## Ca2Ag3Sn (R-3m)
DFT-PBEsol results
remark: without LO-TO splitting
highest zone-center phonon: 195 cm-1

## Ba2FeAg (R3m, rhombohedral), same cell size and shape as Ba2FeLi
DFT (r2SCAN) results
density of states within about 0.4 eV of the Fermi level: 0.915 states/eV per atom
largest spin moment on one atom: 3.228 μB

## VRu2Zn (P4/mmm)
MACE-MPA-0 (machine-learned potential) results
remark: without LO-TO splitting
highest zone-center phonon: 251 cm-1

## Hf2Nb2C3N (Pmmm, orthorhombic)
hybrid DFT (HSE06) results
formation energy: -1.03 eV/atom

## HfTi2Fe (Immm, orthorhombic)
DFT (r2SCAN) results
density: 8.498 g/cm³
mean distance to the nearest neighbour: 2.587 Å
lattice constant a: 3.070 Å
lattice constant b: 4.525 Å
lattice constant c: 9.286 Å
mean distance from the Fe site to its 8 nearest neighbours: 2.636 Å

## Cr4Te3Se5 (R3, rhombohedral)
hybrid DFT (HSE06) results
magnetic moment: 1.17 μB/atom

## Ba3Zn (P4/mmm)
DFT (r2SCAN) results
volume: 49.3 Å³/atom

## WNbCSn (P-3m1)
DFT-PBEsol results
remark: without LO-TO splitting
highest zone-center phonon: 657 cm-1

## Lu2BiPO8 (C2, monoclinic)
DFT-PBEsol results
computed band gap: 1.45 eV

## Zn2OS (I-42d, tetragonal)
DFT (LDA) results
hole mass (harmonic mean over directions): 0.447 m_e
shear modulus (Hill average): 39.15 GPa
Young's modulus (Hill average): 105.7 GPa
elastic constant C11: 143.1 GPa
elastic constant C12: 100.7 GPa
elastic constant C13: 103.8 GPa

## GeTiN2O (I4mm, tetragonal)
SevenNet-0 (machine-learned potential) results
volume: 14.0 Å³/atom

## LiCaSeCl (R3m)
DFT (r2SCAN) results
formation energy: -1.93 eV/atom

## CaLa2Te3 (P-3m1)
DFT (LDA) results
formation energy: -1.63 eV/atom

## HgRhF6 (R-3, rhombohedral)
DFT-PBEsol results
volume: 14.0 Å³/atom

## chalcopyrite cadmium silicon arsenide, under biaxial strain of +2% in the (100) plane
PET-MAD-S 1.6 (machine-learned potential) results
lowest optical phonon at the zone centre (negative if imaginary): 55.20 cm⁻¹

## 1T-platinum diselenide, ε_[11-20] = +0.5%, uniaxial
HSE06+D3(BJ) results
remark: doubtful: it relaxed to a cell whose proportions differ from the given one's by over 8%
volume: 19.1 Å³/atom
experiment: unstrained PtSe2 (P-3m1): volume 20.18 Å³/atom (diffraction)

## GaAl2BN4 (I-4, tetragonal), pressure: 8 GPa
DFT (r2SCAN) results
lattice constant a: 4.186 Å
lattice constant c: 8.296 Å
density: 4.352 g/cm³
mean distance to the nearest neighbour: 1.712 Å
shortest distance from Ga to its first shell of neighbours: 1.913 Å
longest distance from Ga to its first shell of neighbours: 1.913 Å

## YGaAl2N4 (Cm)
DFT-PBEsol results
electron effective mass: 0.24 m_e

## Sn2Ge3SeTe4 (R3m, rhombohedral), under biaxial strain of -0.8% in the (11-20) plane
revPBE0+SOC results
computed smallest direct gap: 0.928 eV

## TaNbWMo (I4/mmm, tetragonal), under biaxial strain of -0.5% in the (001) plane
r²SCAN+SOC results
volume: 16.6 Å³/atom

## RhCu (P4/nmm, tetragonal)
DFT (r2SCAN) results
elastic Debye temperature: 405.5 K

## VPd2Al (Fm-3m, cubic), same cell size and shape as VNi2Al
AM05 results
density of states within about 0.2 eV of the Fermi level: 1.018 states/eV per atom
mean Fermi velocity: 2.745 10⁵ m/s
largest spin moment on one atom: 0.000 μB

## Zn2SnS4 (I-4, tetragonal)
N12 results
remark: doubtful: it includes the strain energy of another functional's geometry
formation energy: -0.55 eV/atom

## HfTiGaC (P-3m1, trigonal)
AM05 results
volume: 14.7 Å³/atom

## MnCo2Sn (Fm-3m)
DFT (LDA) results
volume: 12.5 Å³/atom
experiment: volume 13.57 Å³/atom (diffraction)

## AuCu2SbS4 (I-42m), +2% uniaxial strain along [001], other dimensions held
DFT-PBEsol results
density of states within about 0.2 eV of the Fermi level: 0.297 states/eV per atom
energy relative to the unstrained cell: 2.474 meV/atom
uniaxial stress, positive in tension: 1.844 GPa

## Pt2Cu2AsPS4 (Cm, monoclinic)
HISS results
remark: doubtful
computed band gap: 1.12 eV

## TiPtSi (P-62m, hexagonal)
DFT (r2SCAN) results
volume: 14.8 Å³/atom

## MnCo5P (P4/mmm, tetragonal)
PET-OMat-S (machine-learned potential) results
bulk modulus: 209 GPa

## ScAlN2 (P3m1, trigonal), under biaxial strain of -0.8% in the (0001) plane
DFT-PBEsol results
volume: 12.2 Å³/atom

## calcium zinc oxysulfide (CaZnOS) (P63mc, hexagonal), ε_[11-20] = -1.5%, uniaxial
r²SCAN+D3(BJ) results
lowest optical phonon at the zone centre (negative if imaginary): 72.43 cm⁻¹
mean electronic relative permittivity: 4.453
long-wavelength refractive index (mean over directions): 2.110

## Al2In2PAsSb2 (Fmm2, orthorhombic), uniaxial ε_[100] = +2%, ε⊥ = 0
hybrid DFT (HSE06) results
computed band gap: 0.91 eV